Q: What does PET-MAD-S 1.6+D3(BJ) (machine-learned potential) give for lithium hydroxide (LiOH) (P4/nmm)?
A: The cell volume per atom is 8.2 Å³/atom.
When it is measured, the volume is 9.08 Å³/atom (diffraction).

Q: What does Stillinger-Weber (force field) give for Cd5Zn3Te8 (Cm)?
A: The lowest optical-branch frequency at the BZ center (negative for an imaginary mode) is 37.13 1/cm.

Q: What does vdW-DF-cx give for SrIn2Se4 (Cccm)?
A: The cell volume per atom is 29.4 Å³/atom.

Q: What does PBEsol give for cesium hexabromopalladate (Cs2PdBr6) (Fm-3m) (in the unit cell of Cs2PdI6) (remark: without LO-TO splitting)?
A: The top zone-centre optical mode is 254 1/cm.
In the lab, unstrained Cs2PdBr6 (Fm-3m) shows a highest zone-centre phonon of 255 cm⁻¹ (powder, far-infrared ATR peak).

Task: estimate the PBE result for rhombohedral KNbO3 (R3m) (+1% uniaxial strain along [11-20], other dimensions held).
Answer: calculated Eg^dir 3.427 eV

Task: estimate the PBEsol result for TiNbO4 (Cmmm) (-3% (100) biaxial strain).
Answer: lattice parameter a 6.697 Å, length of lattice vector b 6.557 Å, unit-cell parameter c 2.865 Å, density ρ 5.405 g cm⁻³, average nearest-neighbor distance 1.935 Å and smallest first-neighbour distance of titanium 1.900 Å

Q: What does PBEsol give for nickel(II) tungstate (NiWO4) (P2/c) (magnetic ordering: ferromagnetic)?
A: The cell volume per atom is 10.4 Å³/atom.
In the lab, NiWO4 (P2/c) shows a volume of 10.65 Å³/atom (diffraction).

Q: What does PBE give for Be5ZnO6 (Cm) (-1% biaxial strain in the (001) plane)?
A: The longest Be–X distance (X = first-shell neighbor) is 1.718 Å and the lattice strain perpendicular to the (001) planes is 0.508 %.

Q: What does PBE give for HfO2 (P42/nmc)?
A: The cell volume per atom is 11.3 Å³/atom.
In the lab, HfO2 (P21/c) shows a volume of 11.53 Å³/atom (diffraction).

Task: estimate the r2SCAN+D3(BJ) result for t-tellurium (remark: without LO-TO splitting).
Answer: top zone-centre optical mode 138 1/cm
Measurements on it find a highest zone-centre phonon of 142 cm⁻¹ (crystalline tellurium, Raman scattering).

Q: What does PBE give for TiTaRu2 (Fm-3m)?
A: The cell volume per atom is 15.3 Å³/atom.

Q: What does PBEsol0 give for cubic perovskite lead metastannate (Pm-3m)?
A: The calculated energy band gap is 3.34 eV.
As measured, PbSnO3 (Fd-3m) has a band gap of 2.8 eV (powder, UV-vis diffuse reflectance).

Q: What does LDA give for Al4PAs3 (Pc)?
A: The hole eff. mass (directional harmonic avg.) is 0.252 mₑ.

Task: estimate the r2SCAN result for PbCP2H5I3 (Amm2).
Answer: CBM effective mass 0.32 mₑ

Q: What does BLYP give for Fe3P2O10 (C2/m) (+1% uniaxial strain along [100])?
A: The magnetization M is 0.78 μB per atom.

Task: estimate the r2SCAN result for TaGeSi (I4mm) (-1% uniaxial deformation along [110]).
Answer: cell volume per atom 15.2 Å³/atom